Simulation summary

1. NaLiTe (space group P4/nmm), (100) surface, 13.4 Å thick film: sX-LDA conduction band minimum below the vacuum level 2.74 eV
2. KLiS (space group P4/nmm), (100) surface, 12.8 Å thick film: r2SCAN meta-GGA conduction band minimum below the vacuum level 1.17 eV
3. MgCd2STe2 (space group Cm), (010) surface, 6.6 Å thick film: HSE06 hybrid DFT conduction band minimum below the vacuum level 3.38 eV
4. BaSr5O6 (space group C2/m), (010) surface, 16.5 Å thick film: DFT (PBEsol) conduction band minimum below the vacuum level 1.37 eV
5. ZrSn2PtSe8 (space group C2), sheet, 1 layer: BEEF-vdW conduction band minimum below the vacuum level 5.28 eV
6. Cs4KH5, (11-20) surface slab, film thickness ~9 Å, plane indexed on the ordered lattice, Rb replacing the outermost Cs atoms: PBEsol+D3(BJ) conduction band minimum below the vacuum level 0.34 eV
7. TiTaO4 (space group P2/c), (010) surface, 11.3 Å film: r2SCAN+D3(BJ)-ATM conduction band minimum below the vacuum level 4.15 eV
8. LiBaBi (space group P63/mmc), (11-20) surface, 7.5 Å film: HSE06 hybrid DFT conduction band minimum below the vacuum level 3.08 eV
9. Pb4S3Se (space group P21/m), (010) surface, 10.5 Å film: DFT-LDA conduction band minimum below the vacuum level 4.06 eV
10. Cs3ClBr2 (space group P-3m1), (10-10) surface, 17.4 Å thick film: r2SCAN meta-GGA (remark: doubtful: two programs disagree under PBEsol) conduction band minimum below the vacuum level 0.54 eV
11. Pb2SnS2Te (space group P-3m1), (11-20) surface, 8.5 Å film: DFT-LDA conduction band minimum below the vacuum level 3.78 eV
12. ZrSn2S4Se2 (space group C2/m), 2D slab, thickness of 2 layers: rVV10 conduction band minimum below the vacuum level 5.94 eV
13. hafnium monosulfide (space group I41md), (110) surface, 17.9 Å thick film: HLE16 conduction band minimum below the vacuum level 3.37 eV
14. barium zincate (space group Pnma), (100) surface, 14.9 Å thick film: HISS+SOC conduction band minimum below the vacuum level 1.41 eV
15. Hg2STe (space group I-42d), (110) surface, 6.6 Å thick film: r2SCAN+SOC conduction band minimum below the vacuum level 4.32 eV
16. SrTe (space group P63/mmc), (11-20) surface, 11.5 Å film: vdW-DF2 conduction band minimum below the vacuum level 2.69 eV; vs experiment: SrTe (Fm-3m): electron affinity 2.4 eV (temperature dependence of conductivity and thermionic emission)
17. zinc oxide (space group Pnma), (001) surface, 7.8 Å thick film: DFT-LDA conduction band minimum below the vacuum level 4.42 eV; vs experiment: ZnO (P63mc): electron affinity 4.35 eV (approximate)
18. SrAl2Te4, (100) surface slab, film thickness ~12 Å, plane indexed on the ordered lattice: WC conduction band minimum below the vacuum level 3.51 eV
19. Ga3P2As (space group Cc), (010) surface, 5.8 Å film: DFT (PBEsol) conduction band minimum below the vacuum level 4.99 eV
20. CsBr2 (space group I4/mmm), (110) surface, 3.4 Å thick film: WC conduction band minimum below the vacuum level 3.11 eV
21. InAlPSb (space group Cc), (010) surface, 4.2 Å film: HSE06 hybrid DFT conduction band minimum below the vacuum level 3.44 eV
22. LiSeAsS (space group Cm), (010) surface, 10.6 Å thick film: HSE06 hybrid DFT conduction band minimum below the vacuum level 4.08 eV
23. germanium dioxide (space group Pnma), (100) surface, 4.8 Å thick film: HSE06 hybrid DFT conduction band minimum below the vacuum level 3.97 eV
24. PdP2S6 (space group C2), 2D slab, 1 monolayer: rVV10 conduction band minimum below the vacuum level 5.58 eV